Simulation summary

[r²SCAN+rVV10] Rb2BrF (R-3m): formation energy from the elements = -2.4 eV per atom
[DFT-PBE] Li2PdPb (F-43m, no. 216): formation energy from the elements = -0.4 eV per atom
[DFT-PBE] YZn2 (Imma, no. 74): formation energy from the elements = -0.4 eV per atom; vs experiment: formation enthalpy = -143.8 kJ/mol, or -0.4968 eV/atom (powder, 298 K, zinc vapour pressure by dew point)
[DFT-r2SCAN] KCr3S5 (C2/m, no. 12): formation energy from the elements = -1.2 eV per atom
[r²SCAN+rVV10] Cs2Au3As2 (P-3m1, no. 164): formation energy from the elements = -0.5 eV per atom
[DFT-PBE] HfTa2VO6 (P1), no spin: formation energy from the elements = -2.6 eV per atom
[DFT-r2SCAN] FrBa2NpO6 (P21, no. 4), without spin polarization: formation energy from the elements = -2.9 eV per atom
[r²SCAN+rVV10] YInCl4 (C2/c, no. 15): formation energy from the elements = -2.1 eV per atom